Calculated properties

At the DFT (r2SCAN) level, GdAgOSe in P4/nmm, no. 129 shows a maximum atom-resolved spin moment of 6.753 μB. At the HISS level, BaSrCaFeO6 in P42/mmc shows a maximum atom-resolved spin moment of 2.691 μB. According to hybrid DFT (HSE06), ordered Ni2Sn0.5Si0.5O4 in F-43m, no. 216 (parallel magnetic moments) has a maximum atom-resolved spin moment of 1.703 μB. At the hybrid DFT (HSE06) level, LaCr4Se8 in R-3m, no. 166 (antiferromagnetic order between adjacent (10-10) planes) shows a maximum atom-resolved spin moment of 3.079 μB. At the optPBE-vdW level, PbCuF4 in C2/m, no. 12 shows a maximum atom-resolved spin moment of 0.681 μB. According to DFT (r2SCAN), Cs4IrS4 in C2/m, no. 12 (remark: not the ground state) has a maximum atom-resolved spin moment of 1.379 μB. According to DFT (PBEsol), Pu2SOF2 in P-4m2 (P-4m2 order with 100% unlike pairs) has a maximum atom-resolved spin moment of 4.450 μB and a configurational energy relative to the ordered P-4m2 structure containing 33% unlike pairs of -120.7 meV per atom. At the r2SCAN+rVV10 level, KAgMnCl6 in P312, no. 149 shows a maximum atom-resolved spin moment of 3.058 μB. At the WC level, TlAgMnSnCl6 in R3, no. 146 (at the lattice parameters of TlAgMnSnBr6) shows a maximum atom-resolved spin moment of 4.444 μB. At the DFT (r2SCAN) level, ZnMoF6 in R-3, no. 148 shows a maximum atom-resolved spin moment of 1.714 μB and a median optical excitation energy of 9.846 eV. According to hybrid DFT (HSE06), NpCl3 (neptunium trichloride) in P63/m, no. 176 (uniaxial [0001] strain of +1.5%) has a maximum atom-resolved spin moment of 3.950 μB. According to hybrid DFT (HSE06), Bi3RuSc2O9 in P-3m1, no. 164 has a maximum atom-resolved spin moment of 1.238 μB. According to PBEsol+U, Li14Mn2O9 in P-3 (+3% biaxial strain in the (0001) plane) has a maximum atom-resolved spin moment of 4.473 μB. According to DFT (LDA), MnS (manganese sulfide) in P42/mnm, no. 136 (at a pressure of 10 GPa) has a maximum atom-resolved spin moment of 2.295 μB. Experimentally, MnS (α, Fm-3m) at ambient pressure has an ordered moment of 5 μB (for Mn, low temperature, neutron diffraction). At the DFT (PBEsol) level, K2NiPbO4 in P2/m, no. 10 (antiferromagnetic order between adjacent (010) planes) shows a maximum atom-resolved spin moment of 1.532 μB and a total energy minus that of the run with ferromagnetic starting moments of -7.71 meV per Ni atom. According to DFT (r2SCAN), Cu3As2O8 in P-1, no. 2 (uniaxial [100] strain of -1.5%) (remark: not the ground state) has a maximum atom-resolved spin moment of 0.724 μB, an E(ε) − E(0) of 0.739 meV per atom and a uniaxial stress (+ tensile, − compressive) of -1.290 GPa. At the DFT (r2SCAN) level, MnPb4 in Fmmm (-2% biaxial strain in the (001) plane) (remark: not the ground state) shows a maximum atom-resolved spin moment of 3.923 μB, an E(ε) − E(0) of 7.508 meV per atom and an average in-plane stress (σ_xx + σ_yy)/2 (tensile > 0) of -1.745 GPa. According to hybrid DFT (HSE06), CuPbMg2O4 in Pmm2 (on the lattice of CdPbMg2O4) has a maximum atom-resolved spin moment of 0.702 μB. According to DFT (LDA), Ba2NiF6 in I4/mmm has a maximum atom-resolved spin moment of 1.668 μB. Experiment gives it an ordered moment of 1.9 μB (tetragonal, for Ni, 4.2 K). At the DFT (PBEsol) level, CoCr2SnO6 in R3, no. 146 shows a maximum atom-resolved spin moment of 2.796 μB. According to PBEsol+U+SOC, AmCl2 in P21/c, no. 14 has a maximum atom-resolved spin moment of 6.822 μB and a magnitude of the largest atomic orbital magnetic moment of 0.156 μB. According to DFT (PBEsol), Mg3MnO4 in Pmmm (-0.8% biaxial strain in the (010) plane) has a maximum atom-resolved spin moment of 4.311 μB, a magnetocrystalline anisotropy energy (MAE, easy axis positive) of 0.001 meV per atom, a MAE per unit volume (positive for easy-axis anisotropy) of 0.020 MJ/m³, an atomic orbital magnetic moment (most magnetic element) of -0.001 μB, an E(ε) − E(0) of 1.281 meV per atom and an average in-plane stress (σ_xx + σ_yy)/2 (tensile > 0) of -2.467 GPa. At the rSCAN level, LiNbO3-type TiMnO3 (at a pressure of 10 GPa) shows a maximum atom-resolved spin moment of 4.033 μB. Experimentally, TiMnO3 (R3c) at ambient pressure has an ordered moment of 3.9 μB (for Mn, 2 K, neutron diffraction). According to hybrid DFT (HSE06), CrSI in Pmmn has a maximum atom-resolved spin moment of 2.886 μB. According to DFT (r2SCAN), Mn2AgSnTe4 in I-42m, no. 121 (at the lattice parameters of Mn2AgSnSe4) has a maximum atom-resolved spin moment of 3.927 μB. According to hybrid DFT (HSE06), GdGaO3 (gadolinium orthogallate) in Pm-3m, no. 221 has a maximum atom-resolved spin moment of 6.855 μB. At the hybrid DFT (HSE06) level, Sr2CoB2O6 in C2/m, no. 12 shows a maximum atom-resolved spin moment of 2.744 μB. At the DFT (PBEsol) level, K2NiF4-type Rb2NiF4 (spiral magnetic structure, 120° turn angle) shows a maximum atom-resolved spin moment of 1.699 μB and an energy relative to the FM-initialized state of -0.526 meV per Ni atom. At the WC level, Rb2LiCrI6 in P-3m1 (-2.25% biaxial strain in the (0001) plane) shows a maximum atom-resolved spin moment of 2.800 μB, a magnetocrystalline anisotropy energy (MAE, easy axis positive) of 0.011 meV per atom, a MAE per unit volume (positive for easy-axis anisotropy) of 0.049 MJ/m³, an atomic orbital magnetic moment (most magnetic element) of 0.082 μB, an E(ε) − E(0) of 4.248 meV per atom and an average in-plane stress (σ_xx + σ_yy)/2 (tensile > 0) of -0.839 GPa. According to DFT (PBEsol), rosiaite-type nickel antimonate (at a pressure of 3 GPa) has a maximum atom-resolved spin moment of 1.593 μB. Measurements on NiSb2O6 (P42/mnm) at ambient pressure find an ordered moment of 1.6 μB (for Ni, 1.5 K, neutron powder diffraction). According to PBEsol+SOC, CeIrAl4Ge2 in P4/mmm, no. 123 has a maximum atom-resolved spin moment of 0.404 μB and a magnitude of the largest atomic orbital magnetic moment of 0.415 μB. According to DFT (PBEsol), CdMnSSe in Pmm2, no. 25 (antiferromagnetic order between adjacent (110) planes) has a maximum atom-resolved spin moment of 3.988 μB and an energy relative to the FM-initialized state of -263.1 meV per Mn atom.